Simulation summary

Formula  Symmetry  System  Functional  Remark  Result  experiment
Ir1 Si2 Ta1  Pmn2₁, no. 31  ε_biax = +3% in the (001) plane  LDA  -  N(E) within ~0.2 eV of E_F 0.458 states/eV per atom  -
CaCu5-type SrCu₅  -  biaxially strained by -3% in the (0001) plane, cell otherwise fixed  LDA  -  N(E) within ~0.2 eV of E_F 0.471 states/eV per atom; energy relative to the unstrained structure 19.34 meV/atom; direction-averaged in-plane stress σ_ip (positive for tension) -7.276 GPa  -
Cd3 Mg1 S6 Zn2  P3m1, no. 156  ε_biax = +1% in the (0001) plane  PBE  -  volume 23.9 A^3/atom  -
ordered BaHf₀.₅Zr₀.₅O₃  P4/mmm, no. 123  -  AM05  -  C33 321.4 GPa; C44 92.21 GPa; Poisson's ratio (Voigt–Reuss–Hill average) 0.235; longitudinal sound speed in the polycrystalline material 6.373 km/s; transverse sound velocity v_t of the polycrystalline aggregate 3.751 km/s; θ_D from elastic constants 506.7 K  -
ordered Sn₀.₅Ge₀.₅Se₀.₅Te₀.₅  Pmn2₁, no. 31  -  HSE06@PBE  -  calculated energy gap 0.58 eV  -
Fe1 S1  -  ultrathin sheet  LDA  -  N(E) within ~0.2 eV of E_F 0.501 states/eV per atom  -
Cl3 Cs1 Cu1  C222₁, no. 20  ε_biax = -1% in the (001) plane  PBEsol  -  lattice constant a 7.161 Å; cell parameter along the b axis 11.88 Å; cell parameter along the c axis 11.91 Å; ρ_calc 3.970 g/cm^3; mean nearest-neighbor separation 2.484 Å; minimum first-shell coordination distance d_min of Cl 2.209 Å  -
Al1 C1 Ga1 O1  R3m, no. 160  under an applied pressure of 20 GPa  PBEsol  -  ΔV/V -11.57 %  -
ordered W₀.₇₅Mo₀.₂₅STe  Pm, no. 6  -  r2SCAN  doubtful: it includes the strain energy of another functional's geometry  formation energy per atom -0.47 eV atom⁻¹  -
ordered Sn₀.₂₅Ge₀.₇₅O₂  C2/m, no. 12  -  GW (G₀W₀@PBE)  -  calculated energy gap 3.51 eV  -
HfZrSnO6  P3m1  -  vdW-DF-cx  -  calculated energy gap 2.33 eV  -
FeSi-type RuSi  P213  -0.75% biaxial strain in the (001) plane  PBEsol  -  calculated direct gap E_g,dir 0.312 eV  unstrained RuSi (P213): band gap = 0.26 eV (electrical transport)
Mn3AlC  Pm-3m  no spin  LDA (VWN)  -  N(E) within ~0.4 eV of E_F 1.571 states/eV per atom  -
Mn1 W3  Pm3̄n, no. 223  -  MACE-MPA-0 (machine-learned potential)  -  formation energy per atom 0.10 eV atom⁻¹  -
ordered Hf₀.₂₅Zr₀.₂₅Ti₀.₅O₂  Pm, no. 6  -  PBE  doubtful: it includes the strain energy of another functional's geometry  formation energy per atom -3.15 eV atom⁻¹  -
Bi2 I2 Sb1 Ta1  P6̄m2, no. 187  -  LDA  -  N(E) within ~0.2 eV of E_F 0.687 states/eV per atom  -